First-principles data

an estimate of Eu²⁺'s light (r2SCAN+U ΔSCF and a learned potential's force constants, scaled to measurement) gives Rb6Ba3P4S16 [P-42m] (site: Ba1) an estimated energy of the Eu(II) 5d → 4f emission transition of 2.59 eV. r2SCAN meta-GGA gives BaEuO2 [#166] an E_f of -2.87 eV/atom. r2SCAN meta-GGA gives a BaIr2(111) slab [#227] (another cut of the same face) a surface energy σ of 0.85 J/m2. VASP (PBE, initial state) predicts that a surface of HO–Si–CH2–Si(O)–CH3 dimers subjected to a strain of +1.5% has a left-atom Si 2p BE shift of 0.10 eV and a shift in 2p binding energy of the Si atom on the right of 0.16 eV. r2SCAN meta-GGA predicts that a Sc2OsIr(311) slab [#225] has a work function φ of 3.53 eV. r2SCAN+rVV10 gives CsSnBr2Cl [#62] a self-trapping energy E_ST of a hole of 0.91 eV and a self-trapped hole level depth of 2.21 eV. band alignment (HSE06, as a correction to r2SCAN+rVV10) gives the (100) surface of CuGaSnSe4 [I-4] (against: TiO2) a CBO with respect to rutile TiO2 (HSE06, lowest-energy surface) of 0.00 eV, an energy barrier for hole transfer from rutile-phase TiO2 calculated with HSE06 of -1.98 eV and a HSE06 barrier height min(Φ_e, Φ_h) from TiO2 (rutile) of -1.98 eV. r2SCAN meta-GGA gives HeTi8C4 [#166] a volume of 12.6 Å^3/atom. r2SCAN meta-GGA predicts that polar orthorhombic HfO2 in the +2 charge state with 1 Hf and 2 O removed and 1 C and 1 Zr added (configuration 62323a) has an energy relative to the starting structure of -0.02 eV. PBEsol ΔSCF, scaled to measurement predicts that α-CaF2 has a lowest Ce³⁺ 4f–5d absorption energy of 4.00 eV and an emission energy E_em of the 5d → 4f transition of Ce³⁺ of 3.91 eV. r2SCAN meta-GGA predicts that ZrNiCu2As2 [P-3m1] has a mass per unit volume of 8.11 g cm⁻³, a cohesive energy (E_coh) of 4.33 eV/atom and a DOS at the Fermi level of 0.20 per eV per atom. Our DFT code (r2SCAN) gives SnO grown in a hydrogen ambient (10^−2.5 bar, 295 °C, anion share 1) with Na at a doping level of 10^17.9 cm⁻³ and given a post-growth anneal at 275 °C (remark: hydrogen from H2 or its compound with the anion, whichever gives it the lower chemical potential; in holes, at the solubility limit) a log10 of the doping limit in cm⁻³ of 19.42. r2SCAN meta-GGA predicts that Ca2Ru2Al [Cmce] has a net magnetic moment μ of 0.00 Bohr magnetons per atom. r2SCAN+rVV10 predicts that SrSn3S4 [P21] has a net magnetic moment μ of 0.00 Bohr magnetons per atom. r2SCAN meta-GGA predicts that Lu2Te3 [#148] has a net magnetic moment μ of 0.00 Bohr magnetons per atom. r2SCAN, against HSE06's band edges gives a substitutional Li impurity at the Zn site in Zn3S2Cl2 [#8] a donor transition level below the conduction band minimum of 3.62 eV, an acceptor ionization energy of the dopant of 0.64 eV and an ionisation energy of the defect's deepest level with respect to the closer band edge of 0.64 eV. RPBE gives a Gd2Ni2AlC(001) slab [#71] a C adsorption energy (RPBE) of 2.16 eV. r2SCAN+rVV10 predicts that K2Ti2As2H [#139] has a net magnetic moment μ of 0.00 Bohr magnetons per atom. optB86b-vdW gives SnSe2 [#165] an E_f of -0.33 eV/atom. In the lab, SnSe2 (P-3m1) shows a formation enthalpy of -124.7 kJ/mol, or -0.4308 eV/atom (298 K). GGA-PBE predicts that Pt2Pb [#227] has a volume of 19.6 Å^3/atom. VASP (PBEsol) predicts that Cu2O with N impurities at 10^18 cm⁻³, grown at 880 °C under conditions corresponding to 0.5 on a scale from anion-poor (0) to anion-rich (1) has an acceptor binding energy of 0.145 eV. Our DFT code (PBEsol) gives Si: the Si(001) surface with 3 Ge and 1 Si added, structure e22810 an energy relative to the starting structure of -0.32 eV. r2SCAN+rVV10 predicts that KNbTe2 [#194] has a calculated band gap of 0.74 eV. GGA-PBE gives Pd Σ5(310) with S a grain-boundary energy γ_GB of -0.025 J/m2, a ΔE_seg of -1.40 eV per solute, a segregation energy of the least strongly bound solute atom of -1.40 eV and a GB excess volume of 0.755 angstrom. a hydrogen-like model (on r2SCAN's band mass) predicts that a substitutional F impurity at the O site in RbNdO2 [#166] (remark: 4f levels left out) has a HSE06-calculated depth ΔE of the deepest defect level from the closer of E_c and E_v of 0.02 eV and an E_C − E_D (HSE06) of 0.02 eV. RPBE with the computational hydrogen electrode predicts that Au/Ag/Pd(111) (ε = +1.5%) has an overpotential for ORR of 0.945 V. VASP (PBEsol with hybrid band edges) predicts that Ge, doped with 10^19.75 cm⁻³ Al, grown at 675 °C with 10^−1.5 bar of hydrogen, annealed at 675 °C has a log₁₀(p/cm⁻³) of 19.75, a log10 concentration at the solubility limit (at./cm³) of 20.20 and a supersaturation (μ − μ_sat) of -0.222 eV. r2SCAN+rVV10 predicts that ZrSiS4 [#2] has a net magnetic moment μ of 0.00 Bohr magnetons per atom. r2SCAN+rVV10 gives ThCu2Ge2 [#139] an E_f of -0.53 eV/atom. HSE06 hybrid DFT gives SrGeN2 [I-42d] a calculated minimum direct band gap of 3.91 eV. r2SCAN+rVV10 gives LaHCl [R-3m] an E_f of -1.69 eV/atom. HSE06 hybrid DFT predicts that orthorhombic Sb2Se3 has a calculated band gap of 1.40 eV. Experiment gives it a band gap of 1.2 eV (orthorhombic).